Simulation summary

## RhCu4Al5 (101) surface (P4/m), 10.9 Å thin film
DFT-HSE06 results
work function: 4.4 eV

## Mn3Si4 (I4/mmm), In-on-Si substitution (In_Si) (next to 8 Mn and 6 Si), 1/20 substitution
GAM results
remark: doubtful: it includes the strain energy of another functional's geometry
ΔE_sub: 3.9 eV

## Sc2SiO5 (I41/amd), neutral Si vacancy, 32-atom cell, from the pure elements
DFT-HSE06 results
remark: doubtful: it includes the strain energy of another functional's geometry
energy of formation: 16.1 eV

## Ta3Sn (P4/mmm), neutral Ta vacancy (site 1 of 2), 32-atom cell
DFT-r2SCAN results
DOS near EF (about ±0.4 eV): 0.667 states/eV per atom

## CaBi2SnO6 (R3), Ga-on-Sn substitution (Ga_Sn), 1/4 substitution
DFT-r2SCAN results
ΔE_sub: 1.4 eV

## YInV2O8 (I-4m2), Nb-on-vanadium substitution (Nb_V) (site 2 of 2), 1/6 substitution
DD-r²SCANH results
computed widest band gap in the vicinity of the Fermi level: 5.221 eV
computed HOMO-LUMO energy gap ΔEHL: 5.221 eV

## LaIr4B4 (P4_2/n), neutral vacant B site (Vac_B), pure-element reservoirs, 36-atom supercell
r²SCAN+SOC results
remark: doubtful: it includes the strain energy of another functional's geometry
energy of formation: 1.4 eV

## HfB2 (P-3m1)
r²SCAN+SOC results
DOS near EF (about ±0.4 eV): 0.085 states/eV per atom

## TaMoN2 (P-6m2), (11-20) surface, 5.7 Å film
PET-OMAD-S (machine-learned potential) results
E_surf: 2.4 J m-2

## Mg2InN (11-20) surface (R-3m), 9.6 Å thin film
DFT-r2SCAN results
DOS near EF (about ±0.2 eV): 0.253 states/eV per atom

## CdAs2 (I4_122), In-on-As substitution (In_As), 1/16 substitution
DFT-r2SCAN results
length of lattice vector a: 8.112 Å
c: 4.714 Å
mean dopant-site bond length (CN = 4): 2.825 Å
change in average atomic volume: 1.639 %

## CdHg3Zn2S6 (P3m1)
DFT-PBEsol results
GH: 19.80 GPa
modulus of elasticity (Hill average): 53.87 GPa
single-crystal elastic constant C11: 87.06 GPa
single-crystal elastic constant C12: 50.87 GPa

## Fe2P2O7 (010) surface (P2_1/c), 4.9 Å thin film
r²SCAN+rVV10 results
computed bandgap: 1.4 eV

## ordered Ta0.5Nb0.5NiSi2 (P4mm)
DFT-HSE06 results
remark: doubtful
mean atomic volume: 14 Å^3/atom

## alpha-NiMoO4 (C2/m)
TASK results
max. atomic spin moment ms: 1.692 μ_B
experiment: ordered moment = 1.45 μB (for Ni, 1.5 K, neutron powder diffraction)

## MgFePO5 (P1)
optB88-vdW results
max. atomic spin moment ms: 3.643 μ_B